| compound | space group | system | theory | remark | volume per atom [Å³/atom] | measured |
|---|---|---|---|---|---|---|
| Sr₄Au₄In₃Ag | P1, triclinic | - | PET-OMAD-S (machine-learned potential) | - | 25.5 | - |
| La₃CoSn | Pm3̄m, cubic | -1.6% (111) biaxial strain | PBEsol | - | 27.7 | - |
| Ba₂LaRuO₆ | P1̄, triclinic | at 16 GPa | HSE06 | not the ground state | 14.1 | Ba2LaRuO6 (P-1) at ambient pressure: volume 15.59 Å³/atom (diffraction) |
| Sc₃CuGaAl₂Ge₂ | Amm2, orthorhombic | - | r²SCAN | - | 17.1 | - |
| Ag₂AlBS₄ | I4̄, tetragonal | -1.5% (001) biaxial strain | MACE-MPA-0 (machine-learned potential) | - | 18.9 | - |
| MgInAlO₄ | Imma, orthorhombic | - | HSE06 | - | 11.1 | - |
| BaMg₂AgGe | I4mm, tetragonal | - | PBEsol | - | 24.8 | - |
| β-BaHfP₂O₈ | - | - | HSE06 | - | 15.0 | - |
| LaSc₂Ga₃ | P4/mmm, tetragonal | +0.8% (001) biaxial strain | HISS | - | 21.4 | - |
| Sr2HfO4 | Pbam | +1.5% biaxial strain in the (001) plane | PBEsol | - | 14.9 | - |
| ordered Hg₀.₇₅Zn₀.₂₅Se | Amm2, orthorhombic | at 2 GPa | vdW-DF3-opt2 | - | 27.0 | - |
| ScAuS₂ | R3̄m, rhombohedral | - | AM05 | - | 22.3 | - |
| Nb₅Pt | C2/m, monoclinic | - | MS-PBEl | - | 17.3 | - |
| BeCd₂ZnTe₄ | R3m, rhombohedral | - | PBEsol | - | 29.4 | - |
| Ba3SiS4O | R3m | - | PBEsol | - | 27.0 | - |
| La₃Zn₂Sn | P4/mmm, tetragonal | - | SevenNet-l3i5 (machine-learned potential) | - | 28.3 | - |
| Ga₂NAs | P3m1, trigonal | - | PET-MAD-S 1.6 (machine-learned potential) | - | 16.7 | - |
| Li₂TiN₂ | P3̄m1, trigonal | - | r²SCAN | - | 8.8 | - |
| WC-type ZrTe | - | under uniaxial strain of -1.5% in the [112̄0] direction | r²SCAN | - | 24.1 | unstrained ZrTe (P-6m2): volume 23.68 Å³/atom (diffraction) |
| Ru₄NiPdAl₄ | Amm2, orthorhombic | - | BEEF-vdW | - | 13.7 | - |
| Nb₂C | P3̄m1, trigonal | - | HSE06 | - | 13.9 | - |
| ZrSnSSe3 | P3m1 | at 1.5 GPa | r2SCAN+D3(BJ) | - | 24.1 | - |
| YCuAu₂ | I4/mmm, tetragonal | - | MACE-MPA-0 (machine-learned potential) | - | 19.6 | - |
| ordered In₀.₅Ga₀.₅S₀.₂₅Se₀.₇₅ | Pm, monoclinic | -1% (001) biaxial strain | HSE06+D3(BJ) | - | 24.7 | - |